Computed values

According to DFT-r2SCAN, BaAl₂PbO₆ (R3̄, rhombohedral) has a calculated E_gap of 3.08 eV. According to DFT-PBEsol, NaBaVF₆ (P312, trigonal) (-1% biaxial strain parallel to (0001)) has a largest on-site spin moment of 1.796 μB, a strain energy per atom of 0.973 meV/atom and a ⟨σ_∥⟩ (tension positive) of -0.643 GPa. At the r2SCAN+rVV10 level, Cs₂H₂Te (C2/c, monoclinic) (+2% biaxial strain parallel to (010)) (remark: doubtful) shows a direction-averaged hole mass m_h (harmonic mean) of 2.080 mₑ. According to DFT-HSE06, LiAgScAlS₄ (I4̄, tetragonal) has a calculated minimum direct energy gap of 3.717 eV, a Hill shear modulus of 16.18 GPa, a Hill-averaged Young's modulus of 43.79 GPa, a stiffness matrix element C11 of 63.70 GPa, a stiffness matrix element C12 of 43.03 GPa and a stiffness matrix element C13 of 42.73 GPa. According to DFT-r2SCAN, Na₅FCl₄ (I4/mmm, tetragonal) has a direction-averaged hole mass m_h (harmonic mean) of 2.020 mₑ. According to r2SCAN-L, W₂RuPt (P4/mmm, tetragonal) (remark: doubtful) has a DOS within ~0.2 eV of E_F of 0.489 states/eV per atom. At the vdW-DF-C09 level, LaSc₂Si₄ (Immm, orthorhombic) (-1.5% biaxial strain parallel to (001)) shows a DOS within ~0.2 eV of E_F of 0.436 states/eV per atom. According to EAM (force field), CoPd₂Ni₄ (R3m, rhombohedral) has a bulk modulus K of 154 GPa. According to DFT-r2SCAN, Pd₉InSn₂ (P4/mmm, tetragonal) has a DOS within ~0.4 eV of E_F of 0.599 states/eV per atom. According to Hartree-Fock, MnGe₃S₂Te₂ (R3̄m, rhombohedral) has a total magnetic moment per atom of 0.62 μB/atom. According to DFT (LDA), MgRu₂CoC (P4/mmm, tetragonal) has a cell volume per atom of 11.9 Å³/atom. At the GFN1-xTB (tight binding) level, 8H-carborundum (sheared by +5.4% between the [112̄0] and [11̄00] axes) shows a strain energy per atom of 14.05 meV/atom and a shear stress τ of 7.381 GPa. At the DFT-PBEsol level, BiAs₃Se₆ (P2₁/m, monoclinic) shows a calculated E_gap of 0.48 eV. According to DFT-PBEsol, In2AlSb3 (Cmmm) (remark: doubtful: the cells may differ in a second way, such as a distortion that only some of them made, so their differences needn't come from the stated change) has a DOS within ~0.4 eV of E_F of 0.547 states/eV per atom. At the SG4 level, Mo4PtNi (P2/m) shows a DOS within ~0.4 eV of E_F of 0.806 states/eV per atom. At the DFT (LDA) level, Ti₅Zn₃ (Cmmm, orthorhombic) (keeping the Ti₅Al₃ lattice) shows a calculated E_gap of 0.00 eV. According to DFT-PBEsol, HfSeTe (I212121) has a strong-absorption onset (α = 10 μm⁻¹) of 1.774 eV, a reflectance R at λ = 589 nm of 33.97 %, an index of refraction n for 589 nm light of 3.671, an extinction coefficient κ (λ = 589 nm) of 0.649, an index of refraction n for 193 nm light of 1.714 and an extinction coefficient κ (λ = 193 nm) of 1.364. At the DFT (LDA) level, NiSbO₂ (C222₁, orthorhombic) (spin-restricted) (remark: doubtful: it includes the strain energy of another functional's geometry) shows a total energy minus that of the run with ferromagnetic starting moments of 9.83 meV per Ni atom. According to v2-sregTM, YAlCl₆ (C2, monoclinic) (-1% biaxial strain parallel to (001)) has a calculated E_gap of 4.78 eV. According to PBEsol+DMFT, perovskite ScVO₃ has a largest persistent d-electron local moment in the paramagnet of 1.913 μB and a highest instantaneous on-site magnetic moment of the d electrons of 2.136 μB. According to DFT-PBEsol, SrNiTeO₆ (P312, trigonal) has a direction-averaged hole mass m_h (harmonic mean) of 3.220 mₑ, a Hill shear modulus of 50.49 GPa, a Hill-averaged Young's modulus of 130.9 GPa, a stiffness matrix element C11 of 223.9 GPa and a stiffness matrix element C12 of 96.69 GPa. According to DFT-r2SCAN, Rb₃NbO₄ (I4̄2m, tetragonal) has a calculated minimum direct energy gap of 3.827 eV. According to PET-MAD-S 1.6+D3(BJ) (machine-learned potential), KO (Cmce) (-1.5% uniaxial strain along [100]) has a cell volume per atom of 18.2 Å³/atom. Measurements on unstrained KO (Cmce) find a volume of 19.10 Å³/atom (diffraction). At the DFT-HSE06 level, ordered Ca₃As₁.₅P₀.₅ (Cm, monoclinic) shows a calculated minimum direct energy gap of 2.045 eV. According to DFT-r2SCAN, ordered Mg₀.₅Cd₀.₅S (P3m1, trigonal) (+2% biaxial strain parallel to (101̄0)) has a cell volume per atom of 24.5 Å³/atom. At the DFT-r2SCAN level, Ba₂LuTaO₆ (barium lutetium tantalate) (P4/mmm, tetragonal) (remark: doubtful) shows an electron effective mass m* of 0.50 mₑ. According to DFT-PBEsol, Sr2Mg2SiSn (P21/m) has a cell volume per atom of 27.3 Å³/atom. At the MACE-MPA-0 (machine-learned potential) level, ordered Ge₀.₂₅Si₀.₇₅ (P4̄m2, tetragonal) (keeping the SnSi₃ lattice) shows a stiffness matrix element C44 of 42.00 GPa, a Poisson's ratio (Voigt–Reuss–Hill average) of 0.168, a v_L (polycrystal) of 5.893 km s⁻¹, a transverse sound velocity v_t of the polycrystalline aggregate of 3.722 km s⁻¹ and an elastic-constant Debye temperature T_D of 422.8 K. According to DFT-r2SCAN, L10 NiPt (P4/mmm) has a DOS within ~0.2 eV of E_F of 0.998 states/eV per atom, a ⟨v_F⟩ of 4.111 10⁵ m/s, a spin polarization around the Fermi energy of -62.06 % and a largest on-site spin moment of 0.947 μB. Measurements on Ni0.5Pt0.5 (alloy, Fm-3m) find an ordered moment of 0.28 μB (for Ni, magnetic diffuse neutron scattering). At the MACE-MPA-0 (machine-learned potential) level, Ti₂In (Cmcm, orthorhombic) shows a formation enthalpy of -0.12 eV per atom. According to DFT-HSE06, Mo₄AuGeC₂ (P6̄m2, hexagonal) (-2.4% [112̄0] uniaxial strain) has a DOS within ~0.2 eV of E_F of 0.403 states/eV per atom, a strain energy per atom of 6.868 meV/atom and a σ_uniaxial (tensile > 0) of -6.983 GPa. According to DFT-r2SCAN, VNi2Pb (P21/m) has a formation enthalpy of 0.14 eV per atom.